Calculated properties

CHGNet 0.3.0 (machine-learned potential) run on In2TaNbO8 [P2] finished: mean atomic volume = 12.6 Å^3/atom
r2SCAN+D3(BJ) run on B2 PbS, at 1.5 GPa finished: mean atomic volume = 23.0 Å^3/atom; vs lab value: PbS (Fm-3m) at ambient pressure: volume = 26.06 Å³/atom (250 K, diffraction)
r2SCAN+D3(BJ) run on SiCN2 [Pmn21] finished: mean atomic volume = 8.9 Å^3/atom
MACE-MPA-0+D3(BJ) (machine-learned potential) run on trigonal InGa2Al3As6 (indium gallium aluminum arsenide) [P3m1, No. 156], -0.8% uniaxial strain along [11-20] finished: mean atomic volume = 23.7 Å^3/atom
r2SCAN meta-GGA run on orthorhombic V3Mn3Ge2 (vanadium manganese germanide) [Pmm2, No. 25] finished: mean atomic volume = 12.1 Å^3/atom
HSE06 hybrid DFT run on Cd3Zn4Te7 [Cm] finished: mean atomic volume = 31.6 Å^3/atom
DFT (PBEsol) run on hexagonal Ba-Rh-Pb compound BaRh3Pb2 [P6/mmm, No. 191] finished: mean atomic volume = 21.6 Å^3/atom
MACE-MPA-0 (machine-learned potential) run on rhombohedral ScBi2FeO6 (scandium bismuth iron oxide) [R-3, No. 148] finished: mean atomic volume = 13.7 Å^3/atom
DFT (PBEsol) run on orthorhombic SrCaInN (strontium calcium indium nitride) [Cmcm, No. 63] finished: mean atomic volume = 23.6 Å^3/atom
HSE06 hybrid DFT run on chalcopyrite CuAlSe2 [I-42d, No. 122], +1.5% biaxial strain in the (100) plane finished: mean atomic volume = 22.1 Å^3/atom; vs lab value: unstrained CuAlSe2 (I-42d): volume = 21.54 Å³/atom (diffraction)
r2SCAN meta-GGA run on orthorhombic Ta-Ir-Cu-Al compound Ta4IrCu3Al4 [Amm2, No. 38], at 10 GPa finished: mean atomic volume = 14.0 Å^3/atom
CHGNet 0.3.0 (machine-learned potential) run on GeSi5 [P-3m1], +2% uniaxial strain along [0001] finished: mean atomic volume = 21.1 Å^3/atom